HSE06 gives NiWO4 (P2/c) (on the r2SCAN+D3 structure) (remark: on the structure from r²SCAN+D3) an ε_inf of 5.00.

As measured, TeO2 (P41212) has an electronic permittivity of 5.38 (alpha, tetragonal paratellurite, single crystal, along c, 300 K, FT-IR reflectance). r2SCAN predicts that alpha-tellurium dioxide (cell and ions relaxed in r2SCAN+rVV10) has an ε_inf of 5.18.

RPBE predicts that orthorhombic CoNb₂O₆ (cobalt niobate) (Pbcn) has an ε_inf of 6.85.

Experiment gives EuO (Fm-3m) an electronic permittivity of 4.5 (optical measurement). HSE06 predicts that rock-salt europium monoxide has an ε_inf of 8.76.

r2SCAN gives orthorhombic SrGa₂S₄ (strontium thiogallate) (Fddd) (cell and ions relaxed in r2SCAN+rVV10) an ε_inf of 4.90.

Measurements on Bi2O2Se (I4/mmm) find an electronic permittivity of 13.3 (single crystal, in the basal plane, infrared reflectivity fit). r2SCANh predicts that tetragonal Bi₂O₂Se (bismuth oxyselenide) (I4/mmm) has an ε_inf of 10.3.

RPBE gives BaTe4O9 (C2/c) an ε_inf of 3.98.

In the lab, TlSbS2 (P-1) shows an electronic permittivity of 10.732 (300 K, refractive index dispersion). BLYP gives triclinic thallium antimony sulfide an ε_inf of 6.61.

As measured, MnWO4 (P2/c) has an electronic permittivity of 5.59 (monoclinic wolframite-type, single crystal, along a, 10 K, polarized infrared reflectivity). BLYP gives huebnerite manganese tungstate an ε_inf of 7.36.

revPBE gives orthorhombic KTiO(AsO₄) (potassium titanyl arsenate) (Pna2₁) an ε_inf of 3.62.

In the lab, RbI (Fm-3m) shows an electronic permittivity of 2.63 (NaCl type). B3LYP gives B1 rubidium iodide an ε_inf of 2.52.

Experiment gives CaCO3 (R-3c) an electronic permittivity of 2.683 (calcite, in the basal plane, extrapolated from visible refractive index, refractive index dispersion). HSEsol gives calcite (calcium carbonate) an ε_inf of 2.57.